First-principles data

## Ni2Sn3 (space group No. 194)
PET-OMAD-S (machine-learned potential) results
remark: without LO-TO splitting
top zone-centre optical mode: 224 cm⁻¹

## TiSi2C3 (space group No. 156)
DFT (PBEsol) results
remark: doubtful
ε(0): 16.9

## Ba2HfSe4 (space group No. 139)
HSE06 hybrid DFT results
theoretical VBM–CBM gap: 1.16 eV

## β-Al2TiO5 (space group Cmcm), -2% uniaxial strain along [001]
rigid-ion Morse (force field) results
remark: doubtful: it relaxed to a cell whose proportions differ from the given one's by over 8%
volume per atom: 10.1 A^3/atom

## LaTaO4 (space group Cmc21), -1.5% biaxial strain in the (100) plane
r2SCAN meta-GGA results
volume per atom: 13.4 A^3/atom
experiment: unstrained LaTaO4 (Cmc21): volume 13.61 Å³/atom (diffraction)

## Nb5Mn (space group No. 65)
HSE06 hybrid DFT results
formation energy: 0.26 eV atom⁻¹

## Li2LaAlO4 (space group No. 121)
evGW0@r2SCAN results
theoretical direct gap Eg,dir: 7.678 eV

## ordered Mg1.5Zn0.5Si (space group No. 224)
r2SCAN meta-GGA results
average DOS within approximately ±0.4 eV of the Fermi level: 0.136 states/eV per atom
frequency of the highest optical mode at Γ in the computed cell: 347.5 cm⁻¹
formation energy referenced to the Fm-3m phases of Mg2Si and Zn2Si: 21.88 meV atom⁻¹

## L12 PdCu3 (space group Pm-3m)
DFT (PBEsol) results
average DOS within approximately ±0.2 eV of the Fermi level: 0.385 states/eV per atom
avg. Fermi velocity vF: 6.891 10⁵ m/s

## Ba3As2P4N8O6 (space group No. 2)
DD-RSH-CAM+SOC results
theoretical VBM–CBM gap: 6.79 eV

## Sc2SiTe (space group No. 166), (10-10)-plane biaxial strain: -1%
TPSS results
average DOS within approximately ±0.2 eV of the Fermi level: 0.196 states/eV per atom
avg. Fermi velocity vF: 5.710 10⁵ m/s

## RuCo5 (space group No. 65)
OFR2 results
average DOS within approximately ±0.2 eV of the Fermi level: 1.158 states/eV per atom
spin polarisation near the Fermi level: -37.97 %
maximum local spin moment: 1.774 Bohr magnetons

## Y2ScAg3O6 (space group C2/m)
r2SCAN+D3(BJ) results
conduction-band effective mass: 0.61 mₑ

## MgAuIn (space group F-43m)
DFT-LDA results
formation energy: -0.47 eV atom⁻¹

## ordered NbAs0.125P0.875 (space group No. 35)
r2SCAN meta-GGA results
cell parameter a: 6.702 Å
length of lattice vector b: 6.723 Å
c lattice constant: 11.48 Å
density ρ: 6.646 g/cm^3
average nearest-neighbor distance: 2.543 Å
d_min(P–first shell): 2.536 Å

## Cs2TlVSe4 (space group No. 121), -2.25% strain along the [110] axis, no transverse cell relaxation
DFT (PBEsol) results
remark: without LO-TO splitting
top zone-centre optical mode: 382 cm⁻¹